Simulation summary

We ran MACE-MPA-0 (machine-learned potential) on AgCuAl2 (space group R3m) and found that its volume is 15.5 A^3/atom.
When the (100) surface of MnP-type PdSi (space group Pnma) (8.3 Å film) is calculated with PBEsol, the average DOS within approximately ±0.2 eV of the Fermi level is 0.386 states/eV per atom.
When Fe₃Ni (space group #65) is calculated with optB86b-vdW, the average DOS within approximately ±0.2 eV of the Fermi level is 1.130 states/eV per atom, the Fermi-surface average of vF is 2.823 10⁵ m/s, the spin polarisation near the Fermi level is -6.74 % and the largest local magnetic moment (spin contribution) is 2.379 Bohr magnetons.
We ran LDA on a freestanding sheet of Ga₂SeS (space group #160) (3-layer slab) (remark: doubtful) and found that its E_vac − E_CBM is 3.77 eV.
When the Ti₂SiGe(100) surface (space group #12) (film thickness 8.7 Å) is calculated with PET-MAD-S 1.6 (machine-learned potential), the E_surf is 1.02 J m⁻².
When CoFe (space group P3m1) is calculated with PBEsol, the average DOS within approximately ±0.4 eV of the Fermi level is 1.412 states/eV per atom, the spin polarisation near the Fermi level is -9.16 % and the largest local magnetic moment (spin contribution) is 2.177 Bohr magnetons. In experiments on CoFe (ordered CsCl type, Pm-3m), the ordered moment is 3.05 μB (for Fe, approximate).
When SnGeS3Se (space group P1) is calculated with r2SCAN, the a-axis length is 5.837 Å, the b-axis length is 5.943 Å, the c-axis lattice parameter is 6.271 Å, the mass per unit volume is 3.682 g/cc, the mean nearest-neighbour distance is 2.279 Å and the mean separation ⟨d⟩ between tin and its 4 closest neighbors is 2.454 Å.
When HfSTe (space group P3m1) is calculated with r2SCAN, the average DOS within approximately ±0.2 eV of the Fermi level is 0.152 states/eV per atom and the Fermi-surface average of vF is 3.518 10⁵ m/s.
We ran PBE on W₂MoO₉ (space group #65) and found that its E_f is -2.05 eV per atom.
We ran PBE on HfZrVN₃ (space group #156) (remark: doubtful) and found that its average DOS within approximately ±0.2 eV of the Fermi level is 0.516 states/eV per atom, its arithmetic mean of the Voigt and Reuss shear moduli is 150.8 GPa, its E_Hill is 378.4 GPa, its elastic constant C11 is 439.0 GPa, its elastic constant C12 is 143.1 GPa and its elastic constant C13 is 183.3 GPa.
When the Hf₄ZrC₅(110) surface (space group #12) (film thickness 9.3 Å) is calculated with r2SCAN, the workfunction is 3.61 eV.
When the Ti₂N₂O(010) surface (space group #36) (film thickness 9.1 Å) is calculated with PBE, the E_surf is 1.31 J m⁻².
When a freestanding sheet of HfZrSe₃Te (space group #6) (layer count 1) is calculated with r2SCAN+rVV10 (remark: doubtful: it includes the strain energy of another functional's geometry), the E_f is -1.34 eV per atom.
We ran PBEsol+D3(BJ) on the InCu₃O₂(0001) surface (space group #166) (film thickness 9.7 Å) and found that its workfunction is 4.57 eV.
When NbWSi₄ (space group #12) is calculated with rSCAN, the average DOS within approximately ±0.2 eV of the Fermi level is 0.249 states/eV per atom.
When a neutral H interstitial in TiZrN2 (space group P4/mmm) (32-atom cell, from the pure elements) is calculated with PET-OMAD-S (machine-learned potential), the energy of formation is 1.50 eV.
We ran PBEsol on the TaWN₂(100) surface (space group #31) (film thickness 9.2 Å) and found that its workfunction is 3.89 eV.
When GdYGe₂ (space group #38) is calculated with PBEsol+U, the average DOS within approximately ±0.2 eV of the Fermi level is 0.521 states/eV per atom, the Fermi-surface average of vF is 4.462 10⁵ m/s, the spin polarisation near the Fermi level is -3.05 % and the largest local magnetic moment (spin contribution) is 6.943 Bohr magnetons.
When Mo₂Se₃Te (space group #156) (biaxially strained by -1.5% in the (0001) plane) is calculated with PBE0, the theoretical widest band gap in the vicinity of the Fermi level is 1.815 eV and the theoretical energy gap between occupied and unoccupied states is 1.815 eV. Experimentally, Mo2Se3Te (alloy, P63/mmc) has an optical gap of 1.42 eV (1 layer, photoluminescence peak).
We ran r2SCAN on a neutral As vacancy (site 3 of 5) in Ga3Al2As5 (space group R3m) (40-atom cell, from the pure elements) (remark: doubtful: it includes the strain energy of another functional's geometry) and found that its energy of formation is 3.78 eV.
When Sr substituting for La (next to 3 Au and 4 Pt) in La2PtAu (space group Amm2) (8.33% Sr) is calculated with PBEsol, the a-axis length is 4.654 Å, the b-axis length is 3.979 Å, the c-axis lattice parameter is 11.02 Å, the average distance from the dopant site to its 7 nearest neighbors is 3.190 Å and the change in cell volume per atom is 0.495 %.
We ran PBEsol on RuCoAl (space group #107) and found that its B0 is 214 GPa.
When a neutral vacant Ga site (VGa) (next to 1 As and 3 Sb) in In₂GaSbAs₂ (space group #156) (48-atom simulation cell, with respect to the elemental phases) is calculated with PBE (remark: doubtful), the energy of formation is 2.07 eV.
We ran MACE-MPA-0 (machine-learned potential) on neutral N at an interstitial site (Nᵢ) in ZrNbC₂ (space group #166) (28-atom simulation cell, with respect to the elemental phases) and found that its energy of formation is 2.64 eV.